Calculated properties

formula	symmetry	system	theory	remark	volume [Å³ per atom]	experiment
CuNb$_{2}$Sb$_{3}$	P$\bar{4}$m2	-	r2SCAN+SOC	-	20	-
WNb$_{5}$	C2/m	-	HSE12s	-	17	-
LiIn$_{2}$SbTe$_{2}$	I$\bar{4}$m2	+0.75% biaxial strain in the (110) plane	PET-OMAD-S (machine-learned potential)	-	33	-
orthorhombic MoHf$_3$CN$_3$	Amm2, orthorhombic	-	r2SCAN	-	11	-
hexagonal-diamond germanium	P6$_{3}$/mmc	+1.5% uniaxial strain along [1-100]	PET-MAD-S 1.6 (machine-learned potential)	-	23	unstrained Ge (Fd-3m): volume 22.64 Å³/atom (298 K, diffraction)
As$_{2}$S$_{2}$Se	R$\bar{3}$m	-	PET-OMat-S+D3(BJ) (machine-learned potential)	-	21	-
KTlSSe	I2$_{1}$2$_{1}$2$_{1}$	-	BLYP	doubtful: it relaxed to a cell whose proportions differ from the given one's by over 8%	38	-
FeCuC$_{5}$N$_{6}$O	I4mm	-2.4% biaxial strain in the (001) plane	r2SCAN+rVV10	-	19	-
ordered Cd$_{0.25}$Hg$_{0.25}$Zn$_{0.5}$S	P$\bar{4}$2m	-	LDA	-	21	-
ZrRhNiIn	F$\bar{4}$3m	-	HSE06	-	16	-
ordered In$_{0.5}$Al$_{0.5}$P	P$\bar{4}$m2	-	revTPSS	-	23	-
LiNbO3-type zinc metagermanate	-	-	SevenNet-l3i5 (machine-learned potential)	-	10	-
AuSnBi	F$\bar{4}$3m	-	SCAN	-	27	-
Mn$_{5}$Fe$_{3}$N$_{2}$	I4/mmm	-	r2SCAN	-	12	-
Li$_{4}$RaSb$_{2}$	R$\bar{3}$m	+1% biaxial strain in the (0001) plane	revTPSS	-	26	-
CuLu$_{3}$Sb$_{2}$Te$_{2}$	P$\bar{4}$m2	-	HISS	-	36	-
BeCu$_{2}$SnTe$_{4}$	I$\bar{4}$2m	-	PBEsol	-	26	-
MnPd2Pb	Fm-3m	+2.4% biaxial strain in the (001) plane	TM	-	17	-
CsKMg2As2	P4mm	-	PET-OMat-S+D3(BJ) (machine-learned potential)	-	28	-
Hf$_{3}$Al$_{2}$B$_{4}$	R32	+1.6% uniaxial strain along [1-100]	r2SCAN+SOC	-	12	-
Cu$_{2}$CdGeTe$_{4}$	I$\bar{4}$2m	-	LDA	-	28	-
Na$_{2}$YBiTe$_{4}$	P2/m	-	vdW-DF-C09	-	32	-
ordered Ba$_{0.5}$Sr$_{0.5}$La$_{2}$CdO$_{5}$	I422	-	SevenNet-l3i5+D3(BJ) (machine-learned potential)	-	16	-
Al$_{2}$SbBi	I$\bar{4}$2d	-	r2SCAN	-	31	-
ordered Cd$_{0.75}$Zn$_{0.25}$Se	R3m	at 3 GPa	HSE06	-	26	-
CaYGaSi	Amm2	-	optB86b-vdW	-	23	-
BaPb$_{5}$Sr$_{2}$Ta$_{4}$O$_{18}$	P$\bar{6}$	-	PBEsol	-	16	-
ZrSiC$_{2}$	P6$_{3}$mc	-1.5% biaxial strain in the (0001) plane	PBEsol	-	13	-
RhIn$_{2}$	Fm$\bar{3}$m	-	rSCAN	-	21	-
ordered Mg$_{0.125}$Hg$_{0.875}$S$_{0.125}$Se$_{0.875}$	P3m1	-	PBEsol	doubtful: two programs disagree under PBEsol	28	-
CaMg$_{2}$AsP	P$\bar{3}$m1	2 + 2 superlattice	r2SCAN	-	22	-
IrSiSe	P2$_{1}$/c	-	AM05	-	17	-